Computed values

We ran r2SCAN on RuSb3Sr3 [P63/mcm] and found that its magnetic moment is 0.00 μB per atom. When Co3RhSi2 [P4/nmm] is calculated with r2SCAN, the calculated band gap is 0.00 eV. When Au2Ga2O4Si [P1] is calculated with r2SCAN, the enthalpy of formation is -1.75 eV per atom. We ran r2SCAN+rVV10 on B6Bi2O9 [C2] and found that its K_0 is 41 GPa. We ran r2SCAN on B2BeFe5 [I4/mcm] and found that its enthalpy of formation is -0.23 eV per atom. When AlMoS5Zr [R3m] is calculated with r2SCAN, the mass density is 3.90 g cm⁻³, the formation energy with respect to competing phases is 17 meV/atom, the energy of cohesion is 5.04 eV per atom and the density of states at the Fermi energy is 0.16 per eV per atom. When tetragonal silver gallium disulfide is calculated with r2SCAN, the mass density is 4.66 g cm⁻³, the formation energy with respect to competing phases is -71 meV/atom and the energy of cohesion is 3.54 eV per atom. As measured, it has a density of 4.72 g/cm³ (chalcopyrite, X-ray). We ran HSE06 with spin-orbit coupling, spins along c on Fe6Sc3Si2Y [P3m1] (spins: c) and found that its HSE06+SOC band gap is 0.00 eV and its E_inv (HSE06, negative for inverted bands) is -0.15 eV. When In2O4Sn [P-3] is calculated with r2SCAN+rVV10, the average volume per atom is 14.3 Å³ per atom. When Hg4PoTe3 [P-43m] is calculated with r2SCAN+rVV10, the mass density is 8.14 g cm⁻³, the formation energy with respect to competing phases is 9 meV/atom, the energy of cohesion is 1.74 eV per atom and the density of states at the Fermi energy is 0.01 per eV per atom. We ran r2SCAN on the (011) surface of NaIn3 [Pnma] and found that its electron work function is 3.25 eV. We ran r2SCAN+rVV10 on BeBi2Sn [P-3m1] and found that its enthalpy of formation is 0.15 eV per atom. We ran r2SCAN on Cr4N4Sr [I4/m] and found that its shear modulus G is 109 GPa and its elastic modulus is 268 GPa. When TiNi5Ge [I4mm] is calculated with r2SCAN, the mass density is 8.62 g cm⁻³, the formation energy with respect to competing phases is 36 meV/atom, the energy of cohesion is 4.90 eV per atom and the density of states at the Fermi energy is 0.42 per eV per atom. We ran PBEsol+DMFT at 600 K with a fixed double counting, paramagnetic on GaOTi3 [Cmcm] and found that its DMFT spectral gap in the paramagnetic state is 0.0 eV, its m*/m_band (DMFT) is 1.24, its DMFT electronic specific heat coefficient per formula unit is 10.8 mJ/(mol K²), its instantaneous local moment (DFT+DMFT) is 1.61 Bohr magnetons and its long-time μ_loc (DMFT) is 0.17 Bohr magnetons. As measured, it has a band gap of 0 eV (metallic, no gap). We ran r2SCAN on AuMnNbSiSn [Cmc21] and found that its calculated band gap is 0.00 eV.